Simulation summary

DFT-r2SCAN gives BaSr2Nb4O8Te (space group P21/m) a magnetic moment of 0.00 μB/atom.
strained cells' levels (r²SCAN, without spin-orbit coupling) gives CdI (space group P6_3/mmc) (temperature: 600, bands: hse06, carriers: holes, doping: 19) a hole deformation potential of 2.2 eV.
DFT-r2SCAN gives ZnK3CsO3 (space group Cc) a cell volume per atom of 21.7 Å^3/atom.
r²SCAN with spin-orbit coupling predicts that BeCd2HgTe4 (space group P-4m2) has a spin splitting at the top of the valence band with the r2SCAN meta-GGA of 0.000 meV, a r²SCAN linear spin-splitting constant α_VBM of 0.09 eV Å, a Rashba character of the spin texture around the valence band maximum in r²SCAN of 0.00 %, a spin splitting at the bottom of the conduction band with the r2SCAN meta-GGA of 0.000 meV and a linear spin-splitting coefficient at the conduction band minimum (r2SCAN) of 0.23 eV Å.
DFT-r2SCAN predicts that Hf4SiB7 (space group P-6m2) has a cell volume per atom of 10.6 Å^3/atom.
Boltzmann transport with scattering in proportion to the density of states (r²SCAN's bands fitted to HSE06's, with spin-orbit coupling) gives PbS (space group Cmcm) (temperature: 300, bands: hse06, doping: 19) a Seebeck coefficient at room temperature and an electron concentration of 10¹⁹ cm⁻³ (scattering rate proportional to the DOS) of -121 uV/K and a Seebeck coefficient at room temperature and a hole concentration of 10¹⁹ cm⁻³ (scattering rate proportional to the DOS) of 150 uV/K.
DFT-r2SCAN predicts that the (105) face of Zn4HgPt5 (space group P4/mmm) has a surface energy per unit area of 1.32 J/m².
In the lab, TiO2 (P42/mnm) shows an exciton binding of 0.004 eV (by wavelength-modulated optical absorption, on a single crystal). the Bethe-Salpeter equation (on r²SCAN's bands) gives baddeleyite-type TiO2 (space group P2_1/c) a BSE binding energy of the lowest singlet exciton of 0.358 eV, a splitting between the lowest singlet and the lowest bright exciton of 0.000 meV, a splitting between the lowest singlet and the first non-dark singlet of 0.000 meV, a total oscillator strength of the lowest bright exciton of 1.07 per nm³, a polarization-maximized oscillator strength of the lowest bright excitonic transition of 3.2 per nm³ and an energy of the lowest singlet exciton relative to the lowest triplet of 30.5 meV.
DFT-r2SCAN predicts that the (011) face of SnCa2O4 (space group Pmc2_1) (remark: may be polar) has a surface energy per unit area of 1.44 J/m².
DFT-r2SCAN predicts that Hf6CN (space group P-31c) has a volumetric mass density of 12.86 g/cm^3, a signed distance to the hull of all other phases (positive above) of 61 meV per atom, a cohesive energy of 7.14 eV per atom and an electronic DOS g(EF) of 0.68 per eV per atom.
DFT-HSE06 predicts that In2AgLa3Te8 (space group I-42d) has a theoretical energy gap of 1.94 eV.
r²SCAN+rVV10 gives Sn6Mg3As8 (space group P4_332) a magnetic moment of 0.00 μB/atom.
r²SCAN+rVV10 predicts that the (0001) face of t-Bi2Pt has a surface energy per unit area of 0.37 J/m².
DFT-r2SCAN gives Pb2ScNbO6 (space group Pa-3) a volumetric mass density of 7.89 g/cm^3, a signed distance to the hull of all other phases (positive above) of 36 meV per atom and a cohesive energy of 5.81 eV per atom.
r²SCAN+rVV10 gives SnScS3 (space group R-3) a magnetic moment of 0.00 μB/atom.
DFT-r2SCAN gives Sc7LiB8O4 (space group P-3m1) a magnetic moment of 0.00 μB/atom.
DFT-r2SCAN gives AgTiS2 (space group P63/mmc) a magnetic moment of 0.00 μB/atom.
DFT-r2SCAN gives SmTiN2 (space group Pmmn) (remark: 4f levels left out) a theoretical energy gap of 0.00 eV.
r²SCAN+U gives Cs2Mg2W3O12 (space group P213) a volumetric mass density of 5.40 g/cm^3 and a signed distance to the hull of all other phases (positive above) of 5 meV per atom.
r²SCAN+rVV10 predicts that GeP3 (space group R-3m) has an αV/3 at room temperature (r2SCAN, full QHA) of 12.0 ppm/K, a degree of cancellation of the positive thermal expansivity contribution by negative-γ phonon modes at room temperature (r2SCAN meta-GGA) of 2 % and an Eα² at room temperature (Young's modulus E, mean linear CTE α from dispersion-corrected r2SCAN) of 12.4 J/(m³ K²).
phonons at Γ and the response to a field (r²SCAN) predicts that sulvanite-type VCu3Te4 (temperature: 900, bands: hse06, carriers: electrons, doping: 19) has a static relative permittivity supplied to AMSET of 10.8 and an effective polar-optical-phonon (POP) energy of 13 meV.
r²SCAN+U gives VYO4 (space group I4_1/amd) (temperature: 600) a κph ∥ c (600 K, BTE, r2SCAN with Hubbard U) of 5.74 W m⁻¹ K⁻¹.
DFT-PBEsol gives the (310) face of Nb2TiHf (space group F-43m) a workfunction of 3.70 eV.
r²SCAN+rVV10 gives InZn (space group P6_3/mmc) a magnetic moment of 0.00 μB/atom.